Sc6Hf2WC8 (Cm), helium interstitial defect by DFT-r2SCAN (remark: in a cell of 17 atoms) → binding energy of an extra helium atom to the host lattice -0.66 eV, volume occupied by a single inserted He atom 2.6 Å^3
NiAs-type AlAs (P63/mmc), (10-11) surface by DFT-r2SCAN → work function φ 5.04 eV
W2As3TeSe3(10-12) slab (P312) by r²SCAN+rVV10 (remark: may be polar) → specific surface energy 0.69 J/m^2
Ag2SiTe3 (Cmc21), (101) surface by DFT-r2SCAN → specific surface energy 0.24 J/m^2
Cs2Cu3Se4 (C2/m) by DFT-r2SCAN → K0 27 GPa
BaLa2Sc2Si2S (P4/mmm) by a learned potential, on a structure that the potential relaxed and DFT didn't → MLIP-relaxed volume (no DFT relaxation) 27.05 Å^3/atom, energy of formation ΔEf from a machine-learned interatomic potential at the geometry optimized with that potential rather than DFT -1.052 eV per atom, MLIP energy above competing phases (MLIP-relaxed structure, no DFT relaxation) 52 meV per atom
GaIr2O6 (P321) by DFT-r2SCAN → D_calc 9.95 g cm⁻³, decomposition energy (negative if stable) 72 meV per atom, E_coh per atom 4.94 eV per atom, N(EF) 0.47 per eV per atom
LiGe6(BF4)N6F6 (P-3) by vdW-DF-cx → ΔHf -1.51 eV per atom
RbK6Li5Ba5Zn6GeF36 (Cm), neutral zinc monovacancy, Zn-rich limit by DFT-r2SCAN → formation enthalpy 0.32 eV
KPdSe (P21/c) by DFT-r2SCAN → ΔHf -0.79 eV per atom
K2MgSnO4 (Pca21) by DFT-HSE06 → average volume per atom 17.1 Å^3/atom
Cs5Y9CuAs3Se12 (P321) by DFT-HSE06 → computed bandgap energy 1.32 eV
MnFe3GeTe2Br2 (P3m1) by DFT-r2SCAN → D_calc 5.51 g cm⁻³, decomposition energy (negative if stable) 35 meV per atom, E_coh per atom 3.59 eV per atom, N(EF) 0.31 per eV per atom
Sr2AuO3 (C2/m) by DFT-r2SCAN → magnetic moment 0.00 Bohr magnetons per atom
Mg13Cd7Zn14SnSe35 (P1) by HSEsol → D_calc 4.65 g cm⁻³
Ba5Ti4O11(O2)2 (C2/m) by r²SCAN+rVV10 → ΔHf -3.13 eV per atom
CsNb5W4Si18N36 (P-6) by DFT-r2SCAN → N(EF) 0.13 per eV per atom
Y5SiTe4(001) slab (I4/m) by DFT-r2SCAN (remark: on (001), N next to Y, H to Si and Y) → r2SCAN activation energy for NH3 dissociation from the gas phase 0.09 eV, ETS for NH3 dissociation in r2SCAN 0.09 eV
Sr3GeO (Pnma) by DFT-HSE06 → computed bandgap energy 0.78 eV
ScSbO4 (Pnc2) by r²SCAN+rVV10 → ΔHf -2.62 eV per atom
Hf3N4 (hafnium(IV) nitride) (I4/mmm), (100) slab by DFT-r2SCAN → specific surface energy 1.13 J/m^2
Sc2TiTa2N5 (R-3m) by DFT-r2SCAN → modulus of elasticity in shear 194 GPa, Young's modulus E 474 GPa
argyrodite (Ag8GeS6), (010) slab by DFT-r2SCAN (remark: perhaps lowered by a distortion) → specific surface energy 0.35 J/m^2
BiIn3S6 (P21/m) by r²SCAN+rVV10 → average volume per atom 23.1 Å^3/atom
Ag8PbMg16HgGa6S32 (P-42m) by r²SCANh → ΔHf -1.10 eV per atom
Ni2FeS3 (Imm2) by DFT-r2SCAN → D_calc 4.49 g cm⁻³, E_coh per atom 4.28 eV per atom, N(EF) 0.403 per eV per atom
MgCoIr (Cmcm) by DFT-PBEsol → ΔHf -0.19 eV per atom
Ba6Sr4Ac2Cu3O6N6 (Immm) by DFT-PBEsol → modulus of elasticity in shear 35 GPa, Young's modulus E 91 GPa
BN (F-43m), pH: 7 by a Pourbaix diagram (r²SCAN, with tabulated energies of ions and oxides) → energy above the Pourbaix hull at pH = 7 and E = 1.23 V 2.58 eV per atom, mole fraction of constituent elements other than O and H leached or evolved as gas at 1.23 V, pH 7 100 %, V(O-containing solid products)/V(parent) at pH 7, E = 1.23 V 0.0
Sc6B8NF (P3m1) by DFT-r2SCAN → K0 174 GPa
BaMn4FeGe3 (P4/mmm) by DFT-r2SCAN → D_calc 6.24 g cm⁻³, decomposition energy (negative if stable) 30 meV per atom, E_coh per atom 3.78 eV per atom, N(EF) 0.27 per eV per atom
η8-Cu5Sn4 by DFT-r2SCAN → modulus of elasticity in shear 45 GPa, Young's modulus E 116 GPa